Benchmark for Hg3CrO4S2 (P21/c)

Volume. Calculations give 18.74 Å³/atom with DFT-r2SCAN. Experiment gives 18.27 Å³/atom (diffraction).

Density. Calculations give 6.93 g/cm³ with DFT-r2SCAN. In the lab it is 7.14 g/cm³ (edoylerite, monoclinic, calculated from X-ray cell).